Simulation summary

formula; space group; system; theory; remark; result; measured
tetragonal Sc3SnO; P4/mbm, tetragonal; (101)-oriented surface, film thickness 12.7 Å; DFT (PBEsol); -; surface energy σ 1.32 J/m^2; -
YRhGa; Pnma; (010) surface, 8.5 Å film; SG4; doubtful: it includes the strain energy of another functional's geometry; surface energy σ 1.58 J/m^2; -
orthorhombic Ba2HgSb2; Cmc21, orthorhombic; -; DFT (PBEsol); without LO-TO splitting; maximum zone-center phonon frequency (no LO-TO splitting) 127 cm⁻¹; -
trigonal MgBeZn2Te4; P3m1, trigonal; (11-20)-oriented surface, film thickness 10.6 Å; DFT (r2SCAN); -; surface energy σ 0.25 J/m^2; -
Mg4PdZn2; -; (0001)-cut slab, ≈7-Å-thick layer with the outermost Mg substituted by Cd, indices in the ordered crystal's lattice basis; DFT (PBEsol); -; calculated VBM–CBM gap 0.00 eV; -
Be2Zn5S4Se3; R3m; neutral Zn interstitial, 56-atom cell, from the pure elements; DFT (PBEsol); -; formation energy 3.55 eV; -
rocksalt BaO; Fm-3m, cubic; Cs(Ba) defect, substitution level 1/27; hybrid DFT (HSE06); -; "calculated maximum bandgap in the neighbourhood of the Fermi energy 2.839 eV; net magnetic moment of the simulation cell (spin only) 1 Bohr magnetons; highest spin moment of any atom 0.360 Bohr magnetons"; undoped BaO (Fm-3m): band gap = 3.95 eV
trigonal SnPt2S4Se2; P3m1, trigonal; neutral Se(Sn) defect, pure-element reservoirs, 36-atom supercell; rVV10; -; formation energy 1.55 eV; -